CO6Si2 in C222 / DFT (PBE) / volume: 11.8 A^3/atom
O8Ti2VW in Cmm2 / DFT (PBEsol) / volume: 10.5 A^3/atom
In3N2Sb in I-4m2 / MACE-MPA-0 (machine-learned potential) / volume: 21.4 A^3/atom
ordered Ge0.75Si0.25 in P3m1, -0.75% biaxial strain in the (0001) plane / GFN1-xTB (tight binding) / volume: 23.4 A^3/atom
ordered AlP0.5As0.5 in P3m1 / DFT (PBE) / volume: 22.2 A^3/atom
Ba3Hf2O9Zr in P-3m1 / MACE-MPA-0 (machine-learned potential) / volume: 15.1 A^3/atom
Co6Ge2MgSi4 in P3m1, -1% biaxial strain in the (0001) plane / r2SCAN meta-GGA / volume: 11.8 A^3/atom
ordered BaZr0.5Ti0.5O3 in P4mm, +1.5% biaxial strain in the (001) plane / rigid-ion Morse (force field) (remark: doubtful) / volume: 14.0 A^3/atom
ordered Mg0.6Zn0.4O in R-3m, +1.5% uniaxial strain along [0001] / rigid-ion Morse (force field) / volume: 9.4 A^3/atom
AgBiSeTe in R3m / PET-OMat-S+D3(BJ) (machine-learned potential) / volume: 26.1 A^3/atom
ordered Hf0.75Zr0.25Se2 in C2/m, -1% biaxial strain in the (100) plane / PBE+D3(BJ) / volume: 23.9 A^3/atom
PtAgCu2 in R-3m, +1.6% uniaxial strain along [0001] / EAM (force field) / volume: 13.9 A^3/atom
InSbSe2Te in R3m / SevenNet-0+D3(BJ) (machine-learned potential) / volume: 27.3 A^3/atom
Ba2LaFe3O9 in P-3m1, +1% uniaxial strain along [11-20] / PET-OMat-S (machine-learned potential) / volume: 12.7 A^3/atom
S5TaV in I4mm, at 4.5 GPa / DFT (PBE) / volume: 28.1 A^3/atom
BiNaTe2 in I4_1/amd / r2SCAN meta-GGA / volume: 32.5 A^3/atom
ordered Mg0.25Zn0.75O in Cm / PBE+D3 / volume: 12.3 A^3/atom
ordered In0.25Ga0.75Te in P3m1, +2% biaxial strain in the (0001) plane / MACE-MPA-0+D3(BJ) (machine-learned potential) / volume: 31.4 A^3/atom
AlGa2NP2 in P3m1 / DFT (PBEsol) / volume: 17.1 A^3/atom
GaAlP2 in Cm, -1.5% uniaxial strain along [010] / SevenNet-0 (machine-learned potential) / volume: 20.8 A^3/atom
ordered GaP0.2As0.8 in I-4m2 / PET-MAD-S 1.6 (machine-learned potential) / volume: 22.3 A^3/atom
NiS in Fm-3m, -0.5% biaxial strain in the (001) plane / CHGNet 0.3.0 (machine-learned potential) / volume: 13.0 A^3/atom; vs measured: unstrained NiS (R3m): volume 13.96 Å³/atom (diffraction)
β-SeSn, -1.5% biaxial strain in the (010) plane / DFT-LDA / volume: 24.6 A^3/atom; vs measured: unstrained SeSn (Fm-3m): volume 27.27 Å³/atom (diffraction)
C3Nb4 in R3m / DFT (PBEsol) / volume: 12.2 A^3/atom